First-principles data

Sc4In2AsTe [Cmmm, orthorhombic] was studied in r2SCAN meta-GGA, where its heat of formation equals -0.79 eV per atom. Within TPSS, α2-Ti3Al is found to have a heat of formation of -0.29 eV per atom. When it is measured, the formation enthalpy is -96 kJ/mol, or -0.25 eV/atom. Within DFT (PBEsol), Ca2Pt2Sn [Immm, orthorhombic] is found to have a heat of formation of -0.91 eV per atom. GaAl3As2Sb2 [Cm, monoclinic] was studied in vdW-DF2, where its heat of formation equals -0.41 eV per atom. Within r2SCAN meta-GGA, Rb2TlI3 [Immm, orthorhombic] is found to have a heat of formation of -1.52 eV per atom. CaInVF6 [P312, trigonal] was studied in DFT (PBEsol), where its heat of formation equals -2.88 eV per atom. ordered Mg0.75Zn0.25O [Cmmm, orthorhombic] was studied in DFT (PBEsol), where its heat of formation equals -2.43 eV per atom. RbKPdC2 [P3m1] was studied in PET-OMAD-S (machine-learned potential), where its heat of formation equals 0.07 eV per atom. Lu2O2Se [P-3m1] was studied in DFT (PBEsol), where its heat of formation equals -3.10 eV per atom. Within vdW-DF-C09, Cs2MgI4 [I4/mmm, tetragonal] is found to have a heat of formation of -1.83 eV per atom. Ga5AlN2Sb4 [P3m1, trigonal] was studied in rVV10 (remark: doubtful: it includes the strain energy of another functional's geometry), where its heat of formation equals 0.17 eV per atom. CdSnBr6 [R-3] was studied in SevenNet-l3i5 (machine-learned potential), where its heat of formation equals -0.74 eV per atom.